Computed values

We ran r2SCAN+D3(BJ) on Tl4H4Te3Se (space group P1) and found that its formation energy is -0.08 eV atom⁻¹.
When Al2AgO3Cl (space group Cm) is calculated with HSE12, the calculated VBM–CBM gap is 3.80 eV.
We ran hybrid DFT (HSE06) on YLiTe2 (space group P-3m1) and found that its calculated VBM–CBM gap is 1.62 eV.
We ran DFT-PBEsol on In2CdSiO6 (space group R-3) and found that its static dielectric constant κ is 14.8.
When InNbZr (space group I4mm) is calculated with hybrid DFT (HSE06), the calculated VBM–CBM gap is 0.00 eV.
When InCuPt2 (space group Pmmm) is calculated with DFT-PBEsol, the lowest Γ-point phonon frequency excluding acoustic modes (imaginary reported as negative) is 83.02 1/cm, the EPC constant λ is 0.137 and the 300 K electron mean free path is 31.11 nm.
When CSe2 (space group Cmce) (at 6 GPa) is calculated with HSE06+D3, the unit-cell parameter c is 8.633 Å, the ρ is 4.452 g/cm^3, the nearest-neighbor distance averaged over all atoms is 1.684 Å, the minimum first-shell distance around C is 1.684 Å, the distance from carbon to the furthest atom in its first coordination sphere is 1.684 Å and the volumetric change is -36.12 %.
We ran DFT-PBEsol on PtAgCu2 (space group Fm-3m) (remark: without LO-TO splitting) and found that its highest Γ-point phonon frequency is 210 1/cm.
We ran DFT (r2SCAN) on InRu2Fe (space group R-3m) and found that its mean atomic volume is 14.8 Å3/atom.
We ran DFT-PBEsol on TiHfPb2O6 (space group Imm2) (remark: without LO-TO splitting) and found that its highest Γ-point phonon frequency is 789 1/cm.
When FeNaO3 (space group R-3c) is calculated with DFT (r2SCAN) (remark: not the ground state), the G_Hill is 69.21 GPa, the Hill-averaged Young's modulus is 182.5 GPa, the maximum local spin moment is 2.384 μB, the Hill-averaged Poisson ratio is 0.319 and the polycrystalline longitudinal sound velocity is 7.660 km s⁻¹.
When K3NaBr4 (space group Cmmm) is calculated with DFT (r2SCAN), the electron effective mass is 0.38 mₑ.
We ran DFT-PBEsol on Sn3Pt2Sc3 (space group P-62m) and found that its formation energy is -0.96 eV atom⁻¹.
We ran DFT (r2SCAN) on PdCa2 (space group I4/mcm) and found that its formation energy is -0.51 eV atom⁻¹.
When PtIr2Hf (space group Cmmm) is calculated with SevenNet-0 (machine-learned potential), the frequency of the highest optical mode at Γ in the computed cell is 144.2 1/cm.
We ran rVV10 on ZrHf2S3Se3 (space group P3m1) and found that its G_Hill is 23.83 GPa, its Hill-averaged Young's modulus is 59.02 GPa, its elastic constant C11 is 123.1 GPa, its elastic constant C12 is 25.77 GPa and its elastic constant C13 is 11.26 GPa.
When Ti2Mo2S5Se3 (space group P3m1) is calculated with BEEF-vdW, the calculated VBM–CBM gap is 0.00 eV.
We ran hybrid DFT (HSE06) on Al4Zr5Y (space group P4/mmm) (remark: doubtful: the average over energy may be far from the value at the Fermi level itself, and can even change the other way) and found that its DOS within ~0.2 eV of EF is 0.715 states/eV per atom.
When Cd2SnK2Te4 (space group C2/m) is calculated with hybrid DFT (HSE06), the mean atomic volume is 35.5 Å3/atom.
When In2ScGaN4 (space group Cm) (+2% biaxial strain in the (100) plane) is calculated with hybrid DFT (HSE06) (remark: without LO-TO splitting), the highest Γ-point phonon frequency is 611 1/cm.
When AuScO2 (space group R-3m) (+3% biaxial strain in the (0001) plane) is calculated with hybrid DFT (HSE06), the calculated lowest direct bandgap is 3.122 eV.
We ran DFT-PBEsol on Sr3AsBr3 (space group Pm-3m) and found that its mean atomic volume is 33.8 Å3/atom.
When PdPtTa2 (space group Cmmm) (+1.5% biaxial strain in the (001) plane, other dimensions held) is calculated with HSEsol, the lowest Γ-point phonon frequency excluding acoustic modes (imaginary reported as negative) is 54.28 1/cm.
When In3BN4 (space group P-43m) (at 6 GPa) is calculated with DFT-PBEsol, the calculated VBM–CBM gap is 0.00 eV.
We ran rVV10 on ZrRb2Cl6 (space group R-3) and found that its mean atomic volume is 28.4 Å3/atom. As measured, ZrRb2Cl6 (Fm-3m) has a volume of 29.29 Å³/atom (diffraction).
When H (space group I4/mmm) is calculated with HSE06+D3, the calculated VBM–CBM gap is 10.44 eV. When H2 (P63/mmc) is measured, the band gap is 14.5 eV (vacuum-ultraviolet absorption).
We ran DFT (LDA) on In4NP3 (space group P3m1) and found that its mean atomic volume is 22.1 Å3/atom.
When InAl2N3 (space group Imm2) is calculated with DFT-PBEsol, the mean atomic volume is 11.9 Å3/atom.
We ran SevenNet-l3i5 (machine-learned potential) on NaYOS (space group R-3m) and found that its G_Hill is 33.37 GPa, its Hill-averaged Young's modulus is 83.37 GPa, its elastic constant C11 is 114.8 GPa, its elastic constant C12 is 52.03 GPa, its elastic constant C13 is 34.27 GPa and its elastic constant C33 is 61.32 GPa.
We ran DFT (r2SCAN) on Ir4CaSrGe4 (space group Cmmm) (+0.5% biaxial strain in the (001) plane) and found that its lowest Γ-point phonon frequency excluding acoustic modes (imaginary reported as negative) is 77.04 1/cm.
When KBr (space group P42/mnm) is calculated with DFT-PBEsol, the ρ is 1.954 g/cm^3, the nearest-neighbor distance averaged over all atoms is 3.155 Å, the unit-cell parameter a is 8.641 Å, the unit-cell parameter c is 5.417 Å and the mean K-site bond distance (CN = 4) is 3.166 Å. In the lab, KBr (rocksalt, Fm-3m) shows a density of 2.75 g/cm³.
We ran DFT (r2SCAN) on RhRbCs2Cl6 (space group Fm-3m) and found that its calculated lowest direct bandgap is 2.150 eV.